With DFT-PBEsol, we obtain for GaNaO₂ (I-42d) (-1% isotropic strain within the (100) plane) an E_strain of 1.049 meV/atom and an average in-plane normal stress (+ tensile, − compressive) of -1.315 GPa.
Calculations on CaMnBrCl5 (P1) with r2SCAN+rVV10 yield a mean Br NN distance of 2.448 angstrom.
Calculations on Mg₂Si (Fm-3m) with DFT-HSE06 (remark: without LO-TO splitting) yield a highest optical phonon frequency at Γ of 282 1/cm. Experiment gives Mg2Si (Fm-3m) a highest zone-centre phonon of 267 cm⁻¹ (at 300 K).
With r2SCAN+rVV10, we obtain for Pd₃Nb₃Ti₃ZrHf₂ (Cmm2) an average DOS within approximately ±0.4 eV of the Fermi level of 0.909 states/eV per atom and a formation energy referenced to the P4mm phases of HfTiNbPd and ZrTiNbPd of 0.440 meV/atom.
With DFT (LDA), we obtain for CdNaTlO₂ (C2/m) a V/N of 16.9 Å^3/atom.
With AM05, we obtain for Be₄SO₃ (P-43m) (remark: doubtful) a hole effective mass m_h* harmonically averaged over directions of 0.676 m₀.
With AK13, we obtain for SiH (R-3m) a theoretical smallest direct gap of 2.862 eV.
Calculations on La₃Ge (Pm-3m) with DFT-r2SCAN yield a heat of formation of -0.45 eV/atom.